DFT results

* beta-gallium oxide (C2/m), external pressure of 5 GPa: r²SCAN volume 10.3 Å³/atom; vs experiment: Ga2O3 (C2/m) at ambient pressure: volume = 10.44 Å³/atom (273 K, diffraction)
* YScV2O8 (I-4): GGA-PBEsol volume 10.9 Å³/atom
* Sr2ZnO2I2 (C2/m): r²SCAN mean electron mass 0.35 m_e
* VNi5 (P-62m): GGA-PBEsol (remark: without LO-TO splitting) top optical phonon 314 cm-1
* B8 barium oxide: DD-PBE0 calculated band gap 4.45 eV; vs experiment: BaO (Fm-3m): band gap = 4.2 eV (single crystal)
* ordered In0.75Ga0.25P (P-4m2): r²SCAN volume 24.3 Å³/atom
* Zr3Ti3Ga2P (P-62m): r²SCAN resistivity from phonons at 300 K (in the basal plane) 80.66 μΩ cm, resistivity from phonons at 300 K (along c) 19.32 μΩ cm, electron-phonon coupling constant λ 0.219, electrons' mean free path at 300 K 5.679 nm
* KTlInTaSe4 (I222): r²SCAN energy of formation -0.88 eV/atom
* carbon dioxide (CO2) (Pna2_1): r²SCAN energy of formation -0.97 eV/atom
* Mg2TiO4 (Imma): r²SCAN energy of formation -3.14 eV/atom; vs experiment: Mg2TiO4 (Fd-3m): formation enthalpy = -2163.3 kJ/mol (298 K)
* AuCuIn2S4 (I-4): GGA-PBEsol (remark: without LO-TO splitting) top optical phonon 316 cm-1
* ordered Mg0.8Cd0.2Te (I-4m2): r²SCAN energy of formation -0.96 eV/atom
* Zr2NbCo2 (Immm), +3.6% equibiaxial strain in (001): HSE06 calculated band gap 0.00 eV
* Cs2ThBr5I (I4mm), -0.8% uniaxial strain along [100]: HSE06 lattice constant c 11.81 Å, density 4.303 g/cm³, mean distance to the nearest neighbour 3.133 Å, shortest distance from Cs to its first shell of neighbours 4.074 Å, longest distance from Cs to its first shell of neighbours 4.175 Å, mean transverse strain 0.278 %
* Ga6P3As2Sb (P-4m2): r²SCAN energy of formation -0.42 eV/atom
* CoPt2Sn (P4/mmm), with the lattice vectors of RhPt2Sn: GGA-PBEsol net moment 0.27 μB/atom